Simulation summary

Formula; Symmetry; Functional; Bulk modulus [GPa]; measured
Si2ON2; Cmc21; LDA; 128; -
rock-salt CaTe; Fm-3m; HSEsol; 41; bulk modulus = 41.8 GPa (rocksalt)
rutile GeO2; -; LDA; 252; bulk modulus = 258 GPa (rutile, K' fixed at 7)
Ni3P; I-4; BLYP; 165; bulk modulus = 195 GPa (295 K, synchrotron XRD in a diamond anvil cell with neon)
BaMgF4; No. 36; vdW-DF2; 58; bulk modulus = 60.65 GPa (orthorhombic, 293 K, adiabatic, Hill average of single-crystal constants, ultrasonic pulse)
YAlO3; Pnma; PBE+D3; 198; bulk modulus = 192 GPa (isothermal equation of state from diffraction to 8.8 GPa)
corundum-type Ti2O3; -; revPBE+D3; 224; bulk modulus = 207.6 GPa (adiabatic)
CeCu2Si2; No. 139; vdW-DF3-opt2; 119; bulk modulus = 112 GPa (powder, synchrotron X-ray equation of state in a diamond-anvil cell)
K2Mg(CO3)2; R-3m; revPBE+D3; 56; bulk modulus = 57 GPa (single crystal, synchrotron single-crystal XRD in a diamond-anvil cell)
InNbO4; No. 13; PBEsol; 174; bulk modulus = 179 GPa (wolframite)
MnAl2O4 spinel; -; r²SCAN+U, Reuss's bound at 300 K; 193; bulk modulus = 200 GPa (single crystal, Brillouin scattering)
spinel CdCr2Se4; -; r²SCAN+rVV10; 76; bulk modulus = 81 GPa (powder, 300 K, synchrotron XRD in helium)
eta′-Cu6Sn5; -; BEEF-vdW; 70; bulk modulus = 84.4 GPa (ultrasonic pulse-echo)
tetragonal AgGaS2; -; vdW-DF3-opt2; 66; bulk modulus = 60 GPa (chalcopyrite)
GdFe3(BO3)4; No. 155; r²SCAN, Reuss's bound, as under hydrostatic pressure; 171; -
rock-salt YbSe; No. 225; vdW-DF2; 45; bulk modulus = 61 GPa
hexagonal close-packed Lu; -; r2SCAN; 48; bulk modulus = 47.6 GPa (hcp)
antifluorite Mg2Sn; No. 225; vdW-DF3-opt2; 42; bulk modulus = 41.3 GPa (single crystal, from measured single-crystal elastic constants)
GdAlO3 perovskite; -; r²SCAN, Reuss's bound at 300 K; 194; bulk modulus = 191 GPa (orthorhombic perovskite, single crystal, single-crystal XRD)
Bi2Ge3O9; No. 176; BEEF-vdW; 36; -
CePO4; No. 14; B3LYP; 109; bulk modulus = 121 GPa (polycrystal)
sanmartinite (ZnWO4); -; PET-MAD, Reuss's bound at 300 K, on a structure that the potential relaxed and DFT didn't; 138; bulk modulus = 145 GPa (wolframite)
half-Heusler HfCoSb; -; rev-vdW-DF2; 148; -
C54 TiSi2; -; PBE+D3; 157; bulk modulus = 148.9 GPa (single crystal, Hill average of Nakamura's measured elastic constants)
fcc Rh; -; B3LYP; 249; bulk modulus = 270.4 GPa (measurement temperature between 1 and 300 K)
fluorite ThO2; -; LDA; 215; bulk modulus = 193 GPa (single crystal, 298 K, from ultrasonic single-crystal constants)
L12 ScAl3; No. 221; revPBE+D3; 98; bulk modulus = 99 GPa (L1_2, 298 K)
wurtzite ZnS; -; r²SCAN+D4; 80; bulk modulus = 76 GPa (single crystal)
zinc-blende CdS; F-43m; SCAN; 62; CdS (hexagonal, P63mc): bulk modulus = 59 GPa (293 K, polycrystal average from single-crystal data)
fluorite CdF2; -; LDA; 127; bulk modulus = 105.4 GPa (fluorite, 295 K, adiabatic, ultrasonic pulse)
Ni2SiO4; No. 227; r²SCAN+D3; 236; bulk modulus = 227 GPa (spinel, isothermal, K' fixed at 4)
MgIn2S4; No. 74; HSE06; 75; -